First-principles data

We ran GGA-PBEsol on O2 Ti1 (No. 152) (remark: doubtful: it includes the strain energy of another functional's geometry) and found that its ΔHf is -3.01 eV atom⁻¹. Measurements on O2 Ti1 (rutile, P42/mnm) find a formation enthalpy of -225 kcal/mol (298 K).
When Ag2 Ba1 Se2 (No. 139) is calculated with PET-OMat-S (machine-learned potential), the GH is 17.43 GPa, the VRH-averaged elastic modulus E is 46.56 GPa, the elastic modulus C11 is 81.32 GPa, the elastic modulus C12 is 25.23 GPa, the elastic modulus C13 is 33.79 GPa and the elastic modulus C33 is 77.00 GPa.
When La4HfTi3O14 (R-3m) (-3.6% biaxial strain in the (0001) plane) is calculated with GGA-PBE, the mean atomic volume is 12.9 Å³ per atom.
When pilsenite (Bi4Te3) (No. 166) is calculated with rVV10, the ΔHf is -0.16 eV atom⁻¹.
We ran r²SCAN+D3(BJ) on O4 V1 (No. 15) and found that its density is 3.346 g/cc, its avg. NN distance rNN is 1.547 Å, its a is 10.88 Å, its unit-cell edge length b is 8.192 Å, its lattice parameter c is 5.577 Å and its cell angle beta (conventional cell) is 113.3 deg.
When Al6 Cu2 Rh1 (No. 12) (at 15 GPa) is calculated with MACE-MPA-0 (machine-learned potential), the mean atomic volume is 14.9 Å³ per atom.
When Ca1 Na3 Se4 Y1 (No. 215) is calculated with GGA-PBE, the hole eff. mass (directional harmonic avg.) is 1.201 mₑ.
When O12 Te3 W1 (No. 25) is calculated with rev-vdW-DF2, the calculated bandgap energy is 0.00 eV.
When Au3 Ni3 Sn2 (No. 38) is calculated with GGA-PBEsol, the density of states N(E) averaged over approximately EF ± 0.2 eV is 0.610 states/eV per atom.
We ran GGA-PBE on As2 S2 Sn1 Te2 (No. 119) and found that its density is 5.424 g/cc, its avg. NN distance rNN is 2.729 Å, its a is 5.825 Å, its lattice parameter c is 10.61 Å and its first-shell ⟨d⟩ at the As site is 2.820 Å.
When Cd1 Pb4 Se5 (No. 119) is calculated with GGA-PBE, the mean atomic volume is 38.5 Å³ per atom.
When hexagonal close-packed Ir ((0001)-plane biaxial strain: -3%, cell clamped out of plane) is calculated with GGA-PBE, the avg. NN distance rNN is 2.667 Å, the minimum first-shell distance around Ir is 2.667 Å and the longest center-to-vertex distance in the Ir coordination polyhedron is 2.708 Å.
We ran SevenNet-l3i5 (machine-learned potential) on WC-type VN (+2% uniaxial strain parallel to [1-100]) (remark: without LO-TO splitting) and found that its highest optical phonon frequency at Γ is 467 cm-1.
We ran r²SCAN+D3(BJ) on wurtzite AlSb and found that its calculated bandgap energy is 1.43 eV. Experiment gives AlSb (F-43m) a band gap of 1.6 eV.
We ran LAK on C40 WSi2 (remark: doubtful: it includes the strain energy of another functional's geometry) and found that its relative energy E_rel vs. the MoSi2-type polymorph is 74.01 meV atom⁻¹.
We ran r²SCAN on wurtzite GaSb (P63mc) (-0.5% uniaxial strain along [11-20]) (remark: doubtful: the cell may not be fully relaxed) and found that its mean atomic volume is 28.7 Å³ per atom.